Task: estimate the r²SCAN result for BaCaCdO3 (space group Cmcm, orthorhombic) (remark: doubtful: two programs disagree under PBEsol).
Answer: mean distance to the closest neighbouring atom 2.244 Å and length of lattice vector b 12.64 Å

Task: estimate the SOGGA result for InMnP (space group P4/nmm, tetragonal).
Answer: ΔHf -0.23 eV atom⁻¹

Task: estimate the EAM (force field) result for TiCu3 (space group Pm-3m, cubic) (lattice parameters set to TiPd3 values).
Answer: lowest zone-centre optic mode frequency (negative when imaginary) 109.4 cm^-1

Task: estimate the HSEsol+SOC result for Pt2Ag5 (space group C2/m, monoclinic).
Answer: calculated Eg 0.00 eV

Task: estimate the r²SCAN result for MgCdS2 (space group R3m).
Answer: volume 24.0 Å^3/atom

Q: What does HISS give for VPdNi (space group P-6m2, hexagonal) (remark: without LO-TO splitting)?
A: The top zone-centre optical mode is 259 cm^-1.

Task: estimate the DFT-LDA result for Mn2OsSi (space group Pmmm).
Answer: DOS within ~0.2 eV of EF 0.761 states/eV per atom, Fermi-surface average of vF 2.231 10⁵ m/s, electron spin polarization in an energy window around EF 64.37 % and maximum site-projected spin moment 2.399 μB

As measured, LaInO3 (Pnma) at ambient pressure has a volume of 13.97 Å³/atom (295 K, diffraction).
Task: estimate the r²SCAN result for LaInO3 (space group P63/mmc) (at 16 GPa).
Answer: volume 14.3 Å^3/atom

Task: estimate the mBEEF result for MgCu2Cd (space group Fm-3m, cubic).
Answer: DOS within ~0.2 eV of EF 0.260 states/eV per atom and Fermi-surface average of vF 13.00 10⁵ m/s

Q: What does GGA-PBEsol give for TiWSi2 (space group Pmn21, orthorhombic)?
A: The ρ(300 K) is 65.2 uOhm cm.

Q: What does PET-OMat-S (machine-learned potential) give for Hf2ScMn3Ge3 (space group Amm2)?
A: The B0 is 118 GPa.

Q: What does PET-OMat-S (machine-learned potential) give for NiZrF6 (space group Fm-3m, cubic) (ε_biax = +1.5% in the (001) plane)?
A: The lowest zone-centre optic mode frequency (negative when imaginary) is 42.68 cm^-1.